Calculated properties

Q: What does HSE06 give for TlKF2 in R-3m?
A: The calculated energy band gap is 4.66 eV.

Q: What does PBEsol give for LaTi2Ir2 in I4/mmm?
A: The mean density of states in a window of roughly ±0.2 eV centred on E_F is 0.943 states/eV per atom, the polycrystalline shear modulus in the Voigt-Reuss-Hill approximation is 33.44 GPa, the Young's modulus E in the Hill approximation is 93.26 GPa, the elastic stiffness coefficient c11 is 193.9 GPa, the elastic stiffness coefficient c12 is 126.4 GPa and the elastic stiffness coefficient c13 is 122.2 GPa.

Q: What does MGGAC give for CdSnSiO5 in C2/c (at 16 GPa)?
A: The calculated direct band gap is 4.176 eV.

Q: What does HSE06 give for Cs4SiGeS6 in Cm (at 2 GPa)?
A: The maximum first-shell Ge–neighbour separation r_max is 2.282 Å and the volume strain ε_V is -10.31 %.

Q: What does rMS-RPBEl give for germanium diselenide in I4/mcm (on the lattice of PbSe2)?
A: The mean density of states in a window of roughly ±0.2 eV centred on E_F is 0.084 states/eV per atom.

Task: estimate the PBEsol result for Ti2NbIn in Fm-3m.
Answer: volume 17.4 Å³/atom

Task: estimate the PBEsol+SOC result for cubic perovskite BaRuO3 in Pm-3m (remark: doubtful).
Answer: magnetic moment 0.22 μ_B/atom
Experiment gives it a saturation moment per atom of 0.16 μB (3C cubic perovskite).

Q: What does HSE06 give for Rb2BaCd2O4 in C2/m (on the lattice of Cs2BaCd2O4)?
A: The calculated energy band gap is 2.61 eV.

Q: What does r2SCAN give for Ti2CuAl9 in P-3m1?
A: The bulk resistivity at room temperature is 16.7 μΩ-cm.

Task: estimate the HSE06 result for Li2TlI3 in P-4m2 (at 2 GPa).
Answer: calculated energy band gap 3.45 eV

Q: What does rev-vdW-DF2 give for ordered Ge0.5Sn0.5O2 in P21/c (remark: doubtful: it includes the strain energy of another functional's geometry)?
A: The formation enthalpy is -1.79 eV per atom.

Q: What does PBEsol give for LiAlC in F-43m?
A: The softest optical mode frequency at q = 0 (negative if unstable) is 533.2 cm^-1, the one-third of the trace of the high-frequency dielectric tensor is 7.330, the orientation-averaged phonon thermal conductivity at room temperature is 40.31 W/m·K, the average lattice thermal conductivity of the isotopically pure crystal at room temperature is 40.66 W/m·K, the long-wavelength index of refraction (isotropic average) is 2.707 and the signed birefringence (n_ε − n_ω) is 0.000.